Sb in Cu at 355 °C; PBEsol energies in the five-frequency model; solute tracer diffusion activation energy 1.73 eV
20 µm thick 3C-BP layer doped at 2 × 10¹⁵ cm⁻³; VASP (mBJ); reverse breakdown voltage 861 V; E_crit 0.815 MV/cm; field at which the electron impact ionization coefficient reaches 10⁴ cm⁻¹ 1.00 MV/cm; drift velocity of electrons at breakdown 1.27 10⁷ cm/s
SrCu (space group P63/mmc); r²SCAN+rVV10; V/N 30.6 Å^3/atom
monoclinic TiMoRu2As2 (100) (space group P21/m); PET-MAD, on structures that it relaxed and DFT didn't (remark: on (100), nearest to Mo); Ea(N2(g) dissociative adsorption, MLIP//MLIP) 2.32 eV; dissociation barrier of adsorbed N2 (MLIP, on MLIP-relaxed structures) 2.87 eV; MLIP transition-state energy for N2 dissociation on MLIP-relaxed structures 2.32 eV; N2 dissociation final-state energy EFS (adjacent fragments, ML potential energies and geometries) 1.15 eV
Rh(111) with a surface layer of Rh3Ge (T = 285 °C, strain = −2%); RPBE; d-band center -1.82 eV; min. ΔEex with the 2nd layer 0.74 eV; CO adsorption energy E_ads -1.57 eV
monoclinic Mg4PdO6 (space group C2/m); r2SCAN; calculated minimum direct energy gap 2.38 eV
orthorhombic Ba2CuO3 (space group Immm); r2SCAN; maximum magnetic moment on an individual atom 0.41 μB; magnetisation μ0M 0.00 T; lowest energy among non-FM spin configurations, referenced to FM -50 meV per magnetic atom
Ti4VHTe4 (space group I4/m); r2SCAN; calculated Eg 0.00 eV
monoclinic Ag10HgSb (space group C2); PBEsol; net magnetization 0.00 Bohr magnetons per atom
hexagonal BaGe2 (130) (space group P6/mmm); r²SCAN+rVV10; electron work function 3.06 eV
monoclinic CsTlF2 (011) (space group P21/c); r²SCAN+rVV10; surface energy σ 0.21 J/m²
hexagonal Pd2PtSn3 (11-20) (space group P63/mcm); RPBE; energy of carbon adsorption with the revised Perdew–Burke–Ernzerhof (RPBE) functional 4.18 eV; DFT-RPBE CH3 adsorption energy 0.77 eV; relative adsorption energy Ead(C) − Ead(CH3) at the RPBE level 3.41 eV
cubic AlN crystal with 10^15 magnesium atoms per cubic centimeter, grown at 1100 °C and anion share 1 in a hydrogen ambient of 10^−1 bar and subsequently heat-treated at 1100 °C; our DFT code (r²SCAN) (remark: hydrogen from H2 or its compound with the anion, whichever gives it the lower chemical potential); Fermi energy at room temperature 0.342 eV; supersaturation in energy terms -1.68 eV
Ca2CuNiN2 (space group Pmmm), (010) surface, no spin; r2SCAN; surface energy σ 1.48 J/m²
SiC with 1×10¹⁶ cm⁻³ P at +0.6% strain; VASP (r²SCAN); dopant ionisation energy 44.1 meV; r.m.s. radius 2.96 nm; freezeout temperature 112 K
monoclinic AcPt2Pb2 (101) (space group P21/m); r2SCAN (remark: perhaps lowered by a distortion); surface energy σ 0.72 J/m²
triclinic InTiSBr5 (space group P-1); r²SCAN+rVV10; V/N 28.6 Å^3/atom
Si: the Si(001) surface with 3 O added, structure e5021b; our DFT code (PBEsol); energy referenced to the starting point -0.52 eV
orthorhombic LaNi2Th2N5 (space group Immm); r2SCAN; V/N 13.8 Å^3/atom
tetragonal MgIn2Se4 (100) (space group I-4); HSE06, with the vacuum from r²SCAN; ionization energy (HSE06) 7.26 eV; electron affinity χ calculated with HSE06 4.95 eV
trigonal Zr3Pt2P4 (space group P-3m1); r2SCAN; heat of formation -1.15 eV/atom
α-GeSe (space group Pnma); vdW-DF3-opt2; V/N 23.3 Å^3/atom; vs lab value: volume = 22.91 Å³/atom (diffraction)
rhombohedral LiBeN (space group R-3m); r2SCAN; Wulff-averaged surface energy 0.57 J/m²; relative area of the most exposed facet family in the Wulff construction 50 %; equilibrium morphology flatness 2.05; Wulff shape elongation 1; sphericity (Wulff construction) 0.78; formation energy E_f of 5 nm NPs -0.928 eV/atom
SnSe, doped with 10^19.6 cm⁻³ Na, grown at 300 °C with anion share 1; our DFT code (r²SCAN) (remark: in holes, at the solubility limit); log10 of the doping limit per cubic centimeter 19.93